C16H13F6N5O (P1): calculated and measured properties

Volume. Calculations give 9.28 Å³/atom with r2SCAN+rVV10. In the lab it is 9.74 Å³/atom (100 K, diffraction).